Simulation summary

Crystal; Symmetry; Case; Method; Remark; Result; measured
alpha-yttrium trialuminide; -; -3.6% biaxial strain in the (0001) plane; PBEsol; -; "lattice parameter along the a axis 6.006 Å; unit cell dimension c 4.718 Å; density 3.827 g/cc; mean nearest-neighbour (NN) spacing 2.811 Å; minimum first-shell distance around Al 2.746 Å; first-shell Al bond distance (max.) 3.261 Å"; "unstrained YAl3 (hexagonal, high-temperature): density = 3.6 g/cm³; unstrained YAl3 (hexagonal, low-temperature, P63/mmc): a = 6.299, c = 4.584 Å"
trigonal ordered In0.5Al0.5Sb; P3m1, #156; -; r2SCAN+D3(BJ); -; V/N 32 Å3/atom; -
rhombohedral Ag1 As1 Br1 Ni1; R3m, #160; at 1.5 GPa; PBE+SOC; -; "electronic density of states near the Fermi level (within about 0.2 eV) 0.648 states/eV per atom; mean Fermi speed 3.302 10⁵ m/s"; -
beta-SrSi2; I41/amd; -; RPBE; -; V/N 24 Å3/atom; volume = 22.63 Å³/atom (diffraction)
orthorhombic lithium aluminum bromide (LiAlBr4); Cmmm, #65; -; LDA; -; hole eff. mass (directional harmonic avg.) 1.058 m0; -
cubic Cu1 Ni2 Sn1; F-43m, #216; -; LDA; -; "electronic density of states near the Fermi level (within about 0.2 eV) 0.522 states/eV per atom; mean Fermi speed 6.453 10⁵ m/s"; -
tetragonal barium titanium oxide; -; -1% uniaxial strain along [100]; rigid-ion Morse (force field); doubtful; frequency of the lowest Γ-point optical mode (negative values denote imaginary frequencies) 192.3 cm⁻¹; -
SiO2; C2/c; -; PBE; doubtful; hole eff. mass (directional harmonic avg.) 2.605 m0; -
Ge3SiO8; C2; +0.8% biaxial strain in the (010) plane; r2SCAN; -; electron band mass 0.51 m0; -
trigonal Hf1 Mo4 N6 Zr1; P312, #149; -1% biaxial strain in the (0001) plane; PBEsol; -; V/N 10 Å3/atom; -
tetragonal ordered CdS0.5Se0.5; P-4m2, #115; +3% biaxial strain in the (001) plane, other dimensions held; PBEsol; -; "energy relative to the unstrained structure 15.30 meV per atom; avg. in-plane stress (+ = tension) 3.150 GPa"; -
trigonal Mo1 Pt1 S4; P-3m1, #164; -; rev-vdW-DF2; -; "density 6.340 g/cc; mean nearest-neighbour (NN) spacing 2.414 Å; lattice parameter along the a axis 3.414 Å; unit cell dimension c 10.88 Å; average nearest-neighbor distance at the 3-coordinate S site 2.414 Å"; -
cubic Cl6 Na2 Pt1; Fm-3m, #225; -; PET-MAD-S 1.6 (machine-learned potential); -; V/N 24 Å3/atom; -
hexagonal ordered Sc0.25Ga0.75N; P-6m2, #187; at 4.5 GPa; r2SCAN; -; calculated bandgap 1.5 eV; -
rhombohedral Al2 Ga1 In4 P7; R3m, #160; -1% uniaxial strain along [0001]; MACE-MPA-0+D3(BJ) (machine-learned potential); -; "energy relative to the unstrained structure 0.913 meV per atom; uniaxial stress (+ tensile, − compressive) -1.246 GPa"; -
Sr3PCl3; Pm-3m; -; PET-OMat-S (machine-learned potential); -; V/N 32 Å3/atom; -